According to HISS, RhMn3Ag2 (Pm) has a mean density of states in a window of roughly ±0.2 eV centred on E_F of 0.346 states/eV per atom, a spin polarisation near the Fermi level of -15.40 % and a maximum spin magnetic moment on a single atom of 4.507 Bohr magnetons.

According to WC, rhombohedral LaScP2 (R-3m) has a mean density of states in a window of roughly ±0.2 eV centred on E_F of 0.143 states/eV per atom.

Experimentally, unstrained PdCu3 (Pm-3m) has a volume of 12.56 Å³/atom (diffraction). According to MEAM (force field), L12 PdCu3 (Pm-3m) (-1% strain applied along the [111] axis) has an atomic volume of 12.0 Å3/atom.

At the PET-OMat-S (machine-learned potential) level, In5P2As3 (I-4m2) (-0.8% biaxial strain in the (110) plane) shows an atomic volume of 28.1 Å3/atom.

According to HISS, A15 triniobium aluminide (Pm-3n) has an atomic volume of 17.2 Å3/atom.

At the r2SCAN+D3(BJ) level, monoclinic BiAsSb2S3Te3 (Pm) (remark: doubtful: the gap is so narrow that the bands may be crossed or inverted) shows a calculated min. direct gap of 0.146 eV.

At the HSE06+D3 level, orthorhombic CISb (Pmmn) shows a calculated energy gap of 2.21 eV.

According to DFT-PBEsol, rhombohedral Ca2BO3F (R-3c) has an atomic volume of 21.8 Å3/atom.

At the DD-r2SCANH level, orthorhombic calcium zirconate (Pnma) (at a pressure of 12 GPa) shows a calculated energy gap of 6.64 eV.

According to DFT (r2SCAN), Hf4CO (Cmmm) has an atomic volume of 15.8 Å3/atom.

Experimentally, unstrained ZnO (P63mc) has a band gap of 3.37 eV (300 K). According to DFT (r2SCAN), trigonal zinc oxide (P3m1) (+2.4% strain applied along the [11-20] axis) has a calculated energy gap of 1.11 eV.

According to PET-OMat-S (machine-learned potential), orthorhombic Ni5Al6 (Immm) has a Hill shear modulus of 70.99 GPa, a VRH Young's modulus of 182.4 GPa, a Poisson's ratio (Hill) of 0.285, a longitudinal sound speed in the polycrystalline material of 6.628 km s⁻¹, an isotropic aggregate V_S of 3.635 km s⁻¹ and a Debye temperature (elastic) of 515.9 K.

At the DFT (r2SCAN) level, tetragonal Np2Pt2Sn (P4/mbm) shows a calculated energy gap of 0.00 eV.

According to DFT-PBEsol, Fe2Pt6CuAg (Cm) has a mean density of states in a window of roughly ±0.2 eV centred on E_F of 0.746 states/eV per atom, a spin polarisation near the Fermi level of -34.97 % and a maximum spin magnetic moment on a single atom of 3.033 Bohr magnetons.

According to MACE-MPA-0 (machine-learned potential), orthorhombic URh2Ga2 (Fmmm) has a Hill shear modulus of 24.30 GPa, a VRH Young's modulus of 68.38 GPa, a largest normal-mode wavenumber at the simulation cell's Brillouin-zone center of 264.8 cm^-1, a Poisson's ratio (Hill) of 0.407, a longitudinal sound speed in the polycrystalline material of 3.793 km s⁻¹ and an isotropic aggregate V_S of 1.504 km s⁻¹.

At the hybrid DFT (HSE06) level, orthorhombic Al4B3P7 (Imm2) shows a calculated energy gap of 1.47 eV.

At the DFT-PBEsol level, Ni4SiGe3 (Pm) (+1.5% biaxial strain in the (010) plane) (remark: doubtful) shows an energy relative to the unstrained structure of 3.157 meV atom⁻¹.

According to DFT (r2SCAN), rhombohedral Mg2Rh3Pt (R-3m) (at a pressure of 2.5 GPa) has a mean density of states in a window of roughly ±0.2 eV centred on E_F of 0.593 states/eV per atom.

At the r2SCAN+D3(BJ) level, Mo3VS2Se6 (Pm) (+2.4% biaxial strain in the (001) plane) shows a mean density of states in a window of roughly ±0.4 eV centred on E_F of 0.301 states/eV per atom, an energy relative to the unstrained structure of 14.82 meV atom⁻¹ and a mean in-plane stress σ_∥ (positive = tensile) of 5.025 GPa.

At the DFT (r2SCAN) level, orthorhombic CaZn2O3 (Pmmn) shows an atomic volume of 11.5 Å3/atom.

When Au (Fm-3m) is measured, the volume is 16.88 Å³/atom (293 K, diffraction). At the WC level, body-centered cubic gold shows an atomic volume of 17.4 Å3/atom.

According to SevenNet-0 (machine-learned potential), Co6GaAl5 (Cmmm) (+0.5% biaxial strain in the (001) plane) has an energy relative to the unstrained structure of 0.342 meV atom⁻¹ and a mean in-plane stress σ_∥ (positive = tensile) of 0.949 GPa.

According to DFT (r2SCAN), CaLa3Au2Si2 (P1) has a calculated energy gap of 0.00 eV.

At the PBEsol+D3(BJ) level, CH3I (P21/c) shows an atomic volume of 14.3 Å3/atom.

According to DFT-PBEsol, rhombohedral ZnFe2CrO6 (R3) has a density ρ of 5.684 g/cm³, a mean nearest-neighbour distance of 1.899 Å, a lattice parameter a of 4.912 Å, a c-axis length of 13.63 Å and a mean Fe-site bond distance (CN = 6) of 1.961 Å.

According to PET-OMAD-S (machine-learned potential), tetragonal Zr7Mo (P4/mmm) has an atomic volume of 20.8 Å3/atom.

At the DFT-PBEsol level, monoclinic ordered Sn0.5Ge0.1Si0.4 (Cm) shows a mean density of states in a window of roughly ±0.2 eV centred on E_F of 0.041 states/eV per atom.

According to SCAN, tetragonal LaIr2Sn2 (I4/mmm) (remark: doubtful: it includes the strain energy of another functional's geometry) has an E_f of -0.57 eV atom⁻¹.

According to hybrid DFT (HSE06), PtHgF6 (R-3) (+1.6% uniaxial strain along [0001]) has an atomic volume of 15.0 Å3/atom.

At the hybrid DFT (HSE06) level, KZn2F5 (Immm) shows a calculated energy gap of 6.44 eV.

At the EAM (force field) level, tetragonal MoFe2Pt3 (P4/mmm) shows a bulk modulus of 202 GPa.

According to DFT (LDA), trigonal ReW2S2Se4 (P3m1) has a calculated energy gap of 0.00 eV.